Computed values

compound, symmetry, system, expt., theory, remark, net magnetic moment μ [Bohr magnetons per atom]
CuFeCoSnGe, Pmma, spin spiral with a rotation angle of 90°, -, HSE06, -, 0.0
Sc₂Ni₉Ga, P4/mmm, (001) plane strained biaxially by +2.4%, -, r2SCAN, -, 0.2
L12 TiCo₃, Pm-3m, (110) plane strained biaxially by +3%, -, PBEsol, -, 0.7
Sc₃CoPt₂, P4/mmm, under an applied pressure of 8 GPa, -, PBEsol+SOC, doubtful, 0.0
USbBi, P4/nmm, "under biaxial strain of +3.6% in the (100) plane, other dimensions fixed", -, PBEsol, -, 0.7
BaSrScRuO6, F-43m, -, -, PBEsol+SOC, not the ground state, 0.3
Mn3Pt5, P2/m, -0.5% biaxial strain in the (001) plane, -, PBEsol, -, 0.0
Fe₅Ga, P4/mmm, lattice parameters set to Fe₅Si values, -, LDA, -, 1.9
RuIr4Ni5, P3m1, -, -, TM, -, 0.3
NiIn₂O₄, Imma, -, -, HSE06, -, 0.3
Co₅AgAl₆, Cmmm, -, -, LDA, -, 0.1
CoHgF2, R-3m, spins parallel, -, AM05, -, 0.7
Co₃Au₇, C2/m, -, -, r2SCAN-L, -, 0.6
Co2Ag2Cu3, R3m, at 3 GPa, -, r2SCAN, -, 0.5
VS, P63mc, spins up-down-up-down, -, r2SCAN, -, 0.0
Ni₃Fe, Pmmm, -, "Ni3Fe (Cu3Au type, Pm-3m): saturation moment per atom = 1.2 μB (ordered, approximate)", LDA, -, 1.0
PdCoNi₄, Pmmm, -, -, PBEsol+SOC, -, 0.8
Fe2IrRh3Pt3, Cm, -, -, PBEsol, not the ground state, 0.7
FePt₆Zn, P4/mmm, -, -, r2SCAN+SOC, -, 0.6
VTe, Cmcm, uniaxial strain ∥ [100]: +2.4%, -, r2SCAN, -, 0.0
Ti₃Co₃Ge₂Si, P-62m, -, -, AM05, -, 0.0
Sr₂HfFeO₆, Fm-3m, -, -, WC, -, 0.2
PuSi, Fm-3m, -, PuSi (Pnma): saturation moment per atom = 0.165 μB (saturation magnetisation), PBEsol+SOC, not the ground state, 2.1
UIr, P2₁/c, uniaxial strain ∥ [010]: +3%, "unstrained UIr (P21/c): saturation moment per atom = 0.25 μB (2 K, magnetisation along the easy axis)", HSE06, -, 1.0